Q: What does SOGGA give for Zn substituting for Cu (site 1 of 2) in Cu3BiSe4 in Pmn21 (1 in 12)?
A: The electronic density of states near the Fermi level (within about 0.4 eV) is 0.602 states/eV per atom.

In experiments on MgZn2O3 (alloy, P63mc), the band gap is 3.99 eV (film, optical transmission).
Q: What does HISS give for MgZn2O3 in C2221?
A: The calculated energy band gap is 4.18 eV.

Q: What does DFT (LDA) give for GeSi4C2 in Cm?
A: The electronic density of states near the Fermi level (within about 0.4 eV) is 0.178 states/eV per atom.

Task: estimate the DFT-r2SCAN result for a neutral Ir vacancy in CrIrPt2 in P4/mmm (32-atom cell, from the pure elements) (remark: doubtful: it includes the strain energy of another functional's geometry).
Answer: E_form 0.85 eV

Q: What does DFT-r2SCAN give for a (001) slab of NbGe in P213 (10.2 Å thick film)?
A: The specific surface energy is 1.78 J/m2.

Q: What does DFT-HSE06 give for an antimony atom occupying a tin lattice site in a sheet of HfSnPtSe6 (substituted fraction x = 1/4)?
A: The ionization potential is 5.67 eV.

Task: estimate the DFT-r2SCAN result for the (11-20) surface of TaWMo4Al2 in R-3m (8.9 Å film).
Answer: electronic density of states near the Fermi level (within about 0.2 eV) 0.961 states/eV per atom

Experiment gives Pd3Bi (Pmma) a = 9.393, b = 5.752, c = 4.954 Å (cell quoted from ICSD entry 58839, on the paper's own axes).
Q: What does DFT-r2SCAN give for Pd3Bi in Pmma?
A: The unit-cell parameter a is 9.472 angstrom, the unit cell dimension b is 5.797 angstrom and the lattice parameter c is 5.031 angstrom.

Task: estimate the MS-B86bl result for a (100) slab of Pt2AuGa2 in P4/mbm (3.7 Å thick film) (remark: doubtful).
Answer: work function φ 4.72 eV

Task: estimate the DFT-r2SCAN result for LaAuZnAs2 in P3m1.
Answer: formation energy per atom -0.82 eV/atom

Q: What does r²SCAN+D3(BJ)-ATM give for a lutetium atom occupying a zirconium lattice site (site 3 of 3) in HfZr3S6Se2 in P2/m (substituted fraction x = 1/6)?
A: The energy of substitution is 0.34 eV.

Task: estimate the DFT-PBEsol result for Hf3ZrFe4 in P4/mmm.
Answer: formation energy per atom -0.32 eV/atom